DFT results

| Formula | Space group | Case | Functional | Remark | Result | expt. |
|---|---|---|---|---|---|---|
| HgPbSTe | R3m | - | PET-OMAD-S (machine-learned potential) | without LO-TO splitting | highest zone-center phonon 174 cm⁻¹ | - |
| CdGeAs2 | Aem2 | biaxial ε∥ = +1.6%, (100) plane | HSE06 | - | calculated band gap 0.00 eV | unstrained CdGeAs2 (I-42d): band gap 0.53 eV |
| MgZnO2 | Pmc21 | +4.5% shear strain between [001] and [100] | rigid-ion Morse (force field) | - | energy relative to the unstrained cell 3.067 meV/atom; shear stress 1.846 GPa | - |
| Cd2AsH | P4/mmm | - | r2SCAN | - | density of states within about 0.2 eV of the Fermi level 0.183 states/eV per atom; mean Fermi velocity 8.149 10⁵ m/s; shear modulus (Hill average) 11.89 GPa; Young's modulus (Hill average) 33.70 GPa; elastic constant C11 82.43 GPa; elastic constant C12 79.19 GPa | - |
| Sr2TiSnO6 | I4/m | +1.6% uniaxial strain along [100], other dimensions held | MACE-MPA-0 (machine-learned potential) | - | energy relative to the unstrained cell 2.592 meV/atom; uniaxial stress, positive in tension 3.950 GPa | - |
| W3Re | Pm-3n | - | PBEsol | - | lattice constant a 4.992 Å; density 19.69 g/cm³; mean distance to the nearest neighbour 2.570 Å | W3Re (A15, Pm-3n): a = 5.018 Å (film) |
| Zn8CdMgSe10 | P3m1 | - | r2SCAN | - | hole mass (harmonic mean over directions) 0.504 m_e | - |
| AlFe2Mo | I4/mmm | biaxial ε∥ = -4.5%, (001) plane | PBE | - | volume 12.4 Å³ per atom | - |
| NbTa3S7Se | P3m1 | - | PBE | doubtful | density of states within about 0.4 eV of the Fermi level 0.645 states/eV per atom | - |
| AlTa3C2 | P6_3/mmc | - | PBEsol | - | density of states within about 0.4 eV of the Fermi level 0.199 states/eV per atom | - |
| L12 Ni3Mn | Pm-3m | - | PBEsol | - | lattice constant a 3.505 Å; density 8.912 g/cm³; mean distance to the nearest neighbour 2.478 Å; shortest distance from Ni to its first shell of neighbours 2.478 Å; longest distance from Ni to its first shell of neighbours 2.478 Å | a = 3.59 Å (295 K) |
| AlLaO3 | Imma | - | r2SCAN | doubtful: it includes the strain energy of another functional's geometry | formation energy -3.69 eV per atom | La2Al2O6 (R-3c): formation enthalpy -3588 kJ/mol (298 K) |